First-principles data

Compound  Symmetry  Case  Theory  Remark  Mean atomic volume [Å^3/atom]  observed
Fe2Pt2NiAuCu2  P-4m2, tetragonal  1/1 superlattice  DFT (r2SCAN)  -  13.4  -
ZrTiNb4Cd2  Pmmm, orthorhombic  2/2 superlattice  hybrid DFT (HSE06)  -  18.7  -
Hf2Zr3Rh  R-3m, rhombohedral  -  DFT-PBEsol  -  20.6  -
Mo2W2Ir2PtAg  Pmm2  1 + 1 superlattice  DFT (r2SCAN)  -  15.2  -
ZrCrV4C2  Amm2, orthorhombic  1/1 superlattice  DFT (r2SCAN)  -  11.6  -
RhSnS  P21/c, monoclinic  -  DFT-PBEsol  -  18.3  -
cubic V3Si  -  -  r²SCAN+SOC  -  12.8  volume = 13.15 Å³/atom (diffraction)
Co4Fe  R-3m, rhombohedral  -  DFT-PBEsol  -  10.6  -
BaAg2Sb2  I4/mmm, tetragonal  -  MACE-MPA-0 (machine-learned potential)  -  28.1  -
Au2NiRhO4  R-3m, rhombohedral  1/1 superlattice  PET-OMat-S (machine-learned potential)  -  12.5  -
CsAuHgSe2  Cmme, orthorhombic  -  PET-OMat-S (machine-learned potential)  -  34.2  -
ordered Zn0.5Cd0.5As2  F222, orthorhombic  1/1 superlattice  DFT (LDA)  -  22.0  -
W2B  Pbcn  -  PET-MAD-S 1.6 (machine-learned potential)  -  13.0  W2B (I4/mcm): volume = 12.26 Å³/atom (diffraction)
AgCu2  Cmcm, orthorhombic  -  DFT-PBEsol  -  13.2  -
Y2CuAgO4  P-3m1, trigonal  2/2 superlattice  BEEF-vdW  -  16.5  -
TaNb2In  P2/m, monoclinic  1/1 superlattice  SevenNet-l3i5 (machine-learned potential)  -  19.5  -
MoP  Pnma, orthorhombic  -  hybrid DFT (HSE06)  -  14.2  MoP (P-6m2): volume = 14.35 Å³/atom (diffraction)
ZnSiAsP  I212121  1 + 1 superlattice  hybrid DFT (HSE06)  -  20.3  -
NiGe2  Pnnm, orthorhombic  -  DFT (r2SCAN)  -  15.3  -
α-MnSe  Fm-3m  -  DFT (r2SCAN)  not the ground state  20.5  volume = 20.66 Å³/atom (diffraction)
purple plague (AuAl2)  Fm-3m  -  rSCAN  -  18.1  volume = 18.00 Å³/atom (diffraction)
BaSrMg2P2H2  P3m1, trigonal  1/1 superlattice  hybrid DFT (HSE06)  -  20.0  -
Sc4RuCuAgGa  R-3m, rhombohedral  2/2 superlattice  SevenNet-0 (machine-learned potential)  -  18.3  -
Ag4Pb2Se3S3  Cm, monoclinic  1/1 superlattice  DFT-PBEsol  -  26.1  -
WIr2Pt2  P4/n, tetragonal  2/2 superlattice  DFT-PBEsol  -  14.7  -
Ag3Sn  I4/mmm  -  DFT (r2SCAN)  -  18.9  Ag3Sn (Pmmn): volume = 18.49 Å³/atom (diffraction)
V6PdPt  P-4m2, tetragonal  2/2 superlattice  PET-OMAD-S (machine-learned potential)  -  13.4  -
Zr6FeSe2  P-62m, hexagonal  -  rVV10  -  19.9  -
PdCd2Cu2Au2  Pm, monoclinic  2/2 superlattice  DFT (r2SCAN)  -  17.2  -
TaSeS  R3m, rhombohedral  1/1 superlattice  rev-vdW-DF2  -  20.9  -
CoIr2PdSi2Ge2  Pm, monoclinic  1/1 superlattice  SevenNet-l3i5 (machine-learned potential)  -  14.7  -
YLu  P-3m1, trigonal  4/4 superlattice  hybrid DFT (HSE06)  -  32.1  -